First-principles data

## BeAl2O4 in #62
PBEsol results
compression modulus: 224 GPa
measured: bulk modulus = 240 GPa (single crystal, aggregate average of measured single-crystal elastic constants)

## rock-salt BaTe in Fm-3m
r2SCAN results
formation energy: -2.1 eV atom⁻¹
measured: formation enthalpy = -64.4 kcal/mol, or -1.4 eV/atom (298 K)

## NaSb in #14
optB86b-vdW results
atomic volume: 29 Å^3/atom
measured: volume = 29.80 Å³/atom (diffraction)

## TiS3 in P21/m
r2SCAN results
formation energy: -1.1 eV atom⁻¹

## orthorhombic HoCoO3
PBE+U results
cell length a: 5.470 Å
lattice constant b: 7.397 Å
lattice parameter c: 5.149 Å
measured: a = 5.416, b = 7.375, c = 5.144 Å (diffraction, on the paper's own axes)

## Ruddlesden-Popper Sr2TiO4 in #139, on the r2SCAN structure
B3LYP results
calculated energy gap: 3.8 eV
measured: band gap = 3.52 eV (powder, 295 K, diffuse reflectance)

## beta-PbF2
PBE0 results
compression modulus: 72 GPa
measured: bulk modulus = 63 GPa (cubic, 296 K, adiabatic)

## CaFeSi2O6 in C2/c
PBE+D3 results
formation energy: -2.6 eV atom⁻¹
measured: formation enthalpy = -2845.4 kJ/mol (hedenbergite, 298 K)

## cubic perovskite SrGeO3
LDA results
atomic volume: 11 Å^3/atom
measured: SrGeO3 (C2/c): volume = 15.91 Å³/atom (293 K, diffraction)

## ZrSiO4 in I41/amd
RPBE results
compression modulus: 189 GPa
measured: bulk modulus = 227 GPa (zircon, single crystal, linear P-V fit, static compression XRD)

## Ba2B6O9(OH)4 in #4
SCAN results
calculated minimum direct band gap: 6.01 eV

## TlAsSe2 in #14
vdW-DF3-opt2 results
formation energy: -0.2 eV atom⁻¹

## Heusler Pd2TiIn
PET-MAD (a learned potential that was trained on r2SCAN), at its own relaxed structure and not DFT's results
formation energy: -0.6 eV atom⁻¹

## olivine Co2SiO4
revTPSS results
atomic volume: 10 Å^3/atom
measured: volume = 10.57 Å³/atom (diffraction)

## huanzalaite (MgWO4)
r2SCAN+D4 results
modulus of elasticity in shear (isotropic): 69.6 GPa
orientation-averaged Young's modulus: 181 GPa
isotropic Poisson ratio ν: 0.303
elastic stiffness constant C11: 236 GPa
elastic stiffness constant C12: 105 GPa
elastic stiffness constant C13: 106 GPa

## sillenite Bi12GeO20
r2SCAN+D4 results
compression modulus: 66 GPa
measured: bulk modulus = 63.3 GPa